Computed values

HSE06@PBE predicts that a sheet of SnPtSeS3 has an ionization energy of 6.24 eV.
GGA-PBE gives the (100) surface plane of hafnium dioxide (HfO₂) (Pca2₁) (10.4 Å slab) an ionization energy of 7.15 eV.
PBE+D3(BJ) predicts that the (110) surface plane of gallium monophosphide (GaP) (3.8 Å slab) has an ionization energy of 5.50 eV. Measurements on the (110) surface of GaP (F-43m) find an ionisation energy of 5.95 eV ((110) face).
rev-vdW-DF2 gives a thin film exposing the (101) face of lithium magnesium nitride (LiMgN) (thickness ≈ 12 Å, Cu substituted for the outermost Li) an ionization energy of 3.63 eV.